ZnCd2Te3 in I-4m2, vanadium incorporated on the zinc sublattice, 1 of 5 replaced | PBEsol | total spin moment m_s of the cell 2.928 μB | maximum atom-resolved spin moment 2.442 μB
Ni2LaSi2, film, in (100) orientation,, film thickness ~8 Å, plane indexed on the ordered lattice | r2SCAN+rVV10 | E_vac − E_F 3.82 eV
Na2Te in Pnma, selenium incorporated on the tellurium sublattice, 1 of 8 replaced | PBE | substitution energy -0.32 eV
Sr2K5As3(1 0 0) in I4/mmm, slab thickness = 10.8 Å | PBEsol | surface energy 0.38 J/m^2
wurtzite InN(11-20) in P63mc, slab thickness = 7.1 Å | HSE06 | valence band maximum below the vacuum level 5.91 eV
TaErO4(1 0 0) in I-4m2, slab thickness = 8.0 Å | PBEsol | conduction band minimum below the vacuum level 5.35 eV
BiTi2LaO6 in Pmm2 | LDA (remark: doubtful) | average DOS within approximately ±0.4 eV of the Fermi level 0.325 states/eV per atom
YScAlN3 in P3m1, (11-20) surface, 9.5 Å film | PBEsol | conduction band minimum below the vacuum level 2.30 eV
NiFe, (101) film, about 8 Å thick | PBE | net spin moment 1.70 μ_B/atom
Nb3Ta2N5 in P-6m2, neutral nitrogen vacancy (site 3 of 3), 40-atom supercell, referenced to the pure elements | PET-OMAD-S (machine-learned potential) | defect formation energy 3.72 eV
InCuSSe(11-20) in R3m, slab thickness = 4.0 Å | RPBE | conduction band minimum below the vacuum level 3.61 eV
ferroelectric LiTaO3 in R3c | PW91 | average volume per atom 10.9 Å³/atom; vs lab value: volume = 10.56 Å³/atom (diffraction)
AlGaSb2(11-20) in R3m, slab thickness = 13.0 Å | rSCAN | conduction band minimum below the vacuum level 4.14 eV
Al2AsSb(11-20) in R3m, slab thickness = 8.5 Å | PBEsol | conduction band minimum below the vacuum level 4.22 eV
Nb2BiTaLi4O12 in R3 | SevenNet-0 (machine-learned potential) | stiffness matrix element C44 58.38 GPa | maximum zone-centre vibrational frequency of the computational cell 835.5 cm⁻¹ | Hill-averaged Poisson ratio 0.252 | v_L (polycrystal) 5.391 km s⁻¹ | transverse wave speed c_T in a polycrystalline solid 3.104 km s⁻¹ | elastic Debye temperature θ_D 457.7 K
AlBNP(11-20) in P3m1, slab thickness = 11.1 Å | MS2 | theoretical E_g 1.89 eV
SnPb4Se3Te2 in Cm, bismuth incorporated on the tellurium sublattice (site 2 of 2), 1 of 6 replaced | r²SCAN (remark: doubtful: the moment doesn't fit the electron count, so bands are partly filled on this k-mesh) | total spin moment m_s of the cell 0.777 μB | maximum atom-resolved spin moment 0.132 μB
NbO2 in P63/mmc | r²SCAN (remark: doubtful: it includes the strain energy of another functional's geometry) | heat of formation -2.41 eV/atom; vs lab value: NbO2 (I): formation enthalpy = -794.96 kJ/mol (single crystal, 298.15 K, oxygen bomb calorimetry)
MoTiN in P3m1 | PBEsol | elastic Debye temperature θ_D 616.7 K
NaAuCu2Hg2I8 in F222 | MACE-MPA-0 (machine-learned potential) | maximum zone-centre vibrational frequency of the computational cell 172.6 cm⁻¹ | ΔH_mix relative to AuCuHgI4 (P222) and NaCuHgI4 (P222) 2.984 meV per atom
TaTiC2(11-20) in R-3m, slab thickness = 7.7 Å | SevenNet-l3i5 (machine-learned potential) | surface energy 3.03 J/m^2
BiRb3, film, in (0001) orientation,, about 12 Å thick, with potassium in place of the outermost rubidium | LDA | conduction band minimum below the vacuum level 2.50 eV
La2K2SiC3O12 in Pm | SevenNet-0 (machine-learned potential) (remark: doubtful: the cell and its end members may not have kept one structure) | ΔH_mix relative to KLaC2O6 (Pmn21) and KLaSi2O6 (Pmn21) 36.47 meV per atom
δ-TiH2(1 1 1) in Fm-3m, slab thickness = 23.0 Å | PBEsol | theoretical E_g 0.00 eV; vs lab value: bulk TiH2 (Fm-3m): band gap = 0 eV (metallic, no gap)
Ti2ZrVGe2Si6 in C222 | PBEsol | average DOS within approximately ±0.4 eV of the Fermi level 0.346 states/eV per atom | ΔH_mix relative to TiVGeSi3 (C222) and TiZrGeSi3 (C222) 11.29 meV per atom
Heusler AlRu2Nb, neutral ruthenium vacancy, 32-atom supercell, referenced to the pure elements | PBEsol | defect formation energy 2.61 eV
In2GaSeS3 in P3m1, sheet, 2 layers | r2SCAN+rVV10 (remark: doubtful) | E_vac − E_F 4.28 eV
Si4GeC3 in P-43m, phosphorus incorporated on the germanium sublattice, 1 of 4 replaced | PBEsol | cell parameter a 4.642 angstrom | average nearest-neighbor distance at the 4-coordinate dopant site 2.187 angstrom | ΔV_atom/V_atom -1.538 %
Ga5P4As(11-20) in R3m, slab thickness = 7.9 Å | PBE | average nearest-neighbor distance 2.370 angstrom | slab thickness d between the centres of the outermost atoms 6.696 angstrom | shortest interatomic distance 2.345 angstrom
ZrHfSe4 in Pc | PBE | average volume per atom 23.3 Å³/atom
AlGa3N3P(0 1 0) in Cm, slab thickness = 6.7 Å | HSE06 | theoretical E_g 2.67 eV
AuKRb2O in P4/mmm | MACE-MPA-0 (machine-learned potential) | elastic Debye temperature θ_D 156.9 K